Calculated properties

In<sub>3</sub>Ga<sub>5</sub>Se<sub>5</sub>S<sub>3</sub> [No. 156], selenium-site arsenic (As<sub>Se</sub>) (site 5 of 5), 1 out of 15; r2SCAN+D3(BJ); lattice constant a 3.785 Å; lattice constant c 32.31 Å; mean distance from the doped site to its 3 nearest neighbours 2.604 Å; change in volume per atom -0.490 %
TiAu<sub>4</sub> [No. 87]; GGA-PBEsol; bulk modulus 178 GPa
1T-TiS2 [P-3m1], Hf substituting for Ti, 1 in 9; GGA-PBEsol (remark: doubtful: it includes the strain energy of another functional's geometry); substitution energy -0.62 eV
Sn<sub>3</sub>Si<sub>5</sub>C<sub>3</sub>Ge<sub>5</sub> [No. 6], germanium-site bismuth (Bi<sub>Ge</sub>) (site 1 of 5), 1 out of 10; BEEF-vdW; density of states within about 0.4 eV of the Fermi level 0.151 states/eV per atom
CaAuAs [No. 157], arsenic-site sulfur (S<sub>As</sub>) (next to 3 Au and 6 Ca), 1 out of 9; r²SCAN; substitution energy -0.65 eV
Ta3WMo4Ru4Pt4 [Immm]; r²SCAN; energy of formation -0.34 eV per atom
pyroxene-type BiGaO<sub>3</sub>, (001)-oriented surface, 9.9-Å-thick slab; PET-OMat-S+D3(BJ) (machine-learned potential); surface energy 1.42 J/m²
Ba<sub>2</sub>MnAs<sub>2</sub>O<sub>8</sub> [No. 2], neutral oxygen vacancy (V<sub>O</sub>) (site 2 of 4), supercell of 26 atoms; HSE; calculated widest gap near the Fermi level 3.710 eV; calculated gap between filled and empty levels 3.710 eV; net spin moment of the cell 10 μB; largest spin moment on one atom 4.365 μB
HfTe<sub>4</sub> [No. 124], (110)-oriented surface, 18.4-Å-thick slab; GGA-PBEsol; work function 4.48 eV
La<sub>4</sub>Sn<sub>2</sub>O [No. 11], neutral lanthanum vacancy (V<sub>La</sub>) (14-fold site), supercell size: 28 atoms, reference: pure elements; BEEF-vdW (remark: doubtful: it includes the strain energy of another functional's geometry); defect formation energy 2.13 eV
HfSnS<sub>4</sub> [No. 15], nanosheet, 1 ML; rVV10; hole mass (harmonic mean over directions) 0.449 m_e
LaPtCu<sub>4</sub> [No. 187], platinum-site silver (Ag<sub>Pt</sub>), 1 out of 6; HSE; density of states within about 0.4 eV of the Fermi level 0.391 states/eV per atom
Cs<sub>2</sub>MoOCl<sub>5</sub> [No. 107]; r²SCAN; hole mass (harmonic mean over directions) 2.910 m_e; largest spin moment on one atom 0.481 μB
Zr3Zn4In2 [C2/m]; GGA-PBEsol; energy of formation -0.32 eV per atom
Hf<sub>2</sub>NbSiC<sub>4</sub> [No. 26], neutral hafnium vacancy (V<sub>Hf</sub>) (site 1 of 2), supercell size: 32 atoms, reference: pure elements; SCAN (remark: doubtful: it includes the strain energy of another functional's geometry); defect formation energy 5.19 eV
LaFeIn5 [P4/mmm], neutral H interstitial, 28-atom cell; r²SCAN (remark: not the ground state); density of states within about 0.4 eV of the Fermi level 0.482 states/eV per atom; spin polarisation near the Fermi level -18.68 %; net spin moment of the cell 7.113 μB; largest spin moment on one atom 2.313 μB
Fe<sub>4</sub>AlSi<sub>3</sub> [No. 123], aluminum-site tin (Sn<sub>Al</sub>), 1 out of 4; HSE; density of states within about 0.4 eV of the Fermi level 0.123 states/eV per atom
Nb<sub>3</sub>WNi<sub>4</sub>Ge<sub>4</sub> [No. 6]; DFT-LDA; density of states within about 0.4 eV of the Fermi level 0.578 states/eV per atom
HgZn<sub>4</sub>S<sub>3</sub>Se<sub>2</sub> [No. 44], (100)-oriented surface, 5.9-Å-thick slab; r²SCAN; ionization potential 5.90 eV
HgGe<sub>2</sub>S<sub>2</sub> [No. 166], sulfur-site phosphorus (P<sub>S</sub>), 1 out of 14; HSE; calculated widest gap near the Fermi level 0.374 eV; calculated gap between filled and empty levels 0.000 eV
YFe<sub>2</sub>AsP [No. 42]; MACE-MPA-0 (machine-learned potential); volume 14.7 Å³ per atom
tetragonal PdS, palladium-site molybdenum (Mo<sub>Pd</sub>) (site 3 of 3), 1 out of 16; GAM (remark: doubtful: it includes the strain energy of another functional's geometry); substitution energy 1.22 eV
Ni<sub>2</sub>B [No. 62]; PET-OMat-S (machine-learned potential); volume 8.9 Å³ per atom [lab value: Ni2B (I4/mcm): volume 8.82 Å³/atom (diffraction)]
IOF<sub>3</sub> [No. 19], iodine-site tin (Sn<sub>I</sub>), doped with 25% tin; HSE06+D3(BJ); calculated widest gap near the Fermi level 2.440 eV; calculated gap between filled and empty levels 1.915 eV; net spin moment of the cell 1 μB; largest spin moment on one atom 0.197 μB